How well do first-principles methods describe TaS3 (C2/m)?

Volume: calculated: DFT-r2SCAN 20.52 Å³/atom; r2SCAN+rVV10 19.63 Å³/atom; r2SCAN+D4 19.85 Å³/atom | expt.: 19.46 Å³/atom (293 K, diffraction)